Simulation summary

formula & symmetry & case & functional & remark & result & experiment \\
\hline
InZnAgSe3 & I-42d & temperature: 300 & Boltzmann equation in r2SCAN+rVV10 & - & orientation-averaged phonon thermal conductivity at 300 K from r²SCAN Boltzmann transport calculations 1.03 W m-1 K-1; r2SCAN BTE phonon thermal conductivity κ_ph in the direction of poorest heat conduction at 300 K 0.94 W m-1 K-1; lattice thermal conductivity anisotropy ratio κ_max/κ_min at 300 K (BTE, r2SCAN) 1.13; mean phonon Γ/ω (r2SCAN+vdW, 300 K) 3.9 %; proportion of κ_lat due to interband phonon tunnelling at 300 K (r2SCAN with vdW interactions) 17.76 % & - \\
SrZnOSe & P63mc & temperature: 600, carriers: holes, doping: 19 & r2SCAN's bands with HSE06's correction to the gap (with spin-orbit coupling) & - & bandgap calculated with spin–orbit coupling (SOC) 3.15 eV & - \\
Mg4RbP3 & P4/mmm & - & r2SCAN+rVV10 & - & mean atomic volume 24 Å³/atom & - \\
SnPb3Te4 & P4/mmm & - & MPB, on r2SCAN+rVV10 with the gap of HSE06 & the shortest wavelength that was tried & shortest wavelength with anomalous dispersion in a waveguide 2120 nm & - \\
ordered AlSb0.5As0.5 & P-4m2 & - & full matrix elements in PBEsol, on HSE06's bands & - & full-matrix-element electron mobility 1600 cm² V⁻¹ s⁻¹ & - \\
Au2Y5 & C2/c & (001) facet & r2SCAN & - & work function φ 3.3 eV & - \\
double perovskite WCa3O6 & - & - & HSE06 & - & computed electronic band gap 4.7 eV & band gap = 3.6 eV (powder, diffuse reflectance) \\
VMnLiF6 & P321 & - & r2SCAN+U & - & B_0 71 GPa & - \\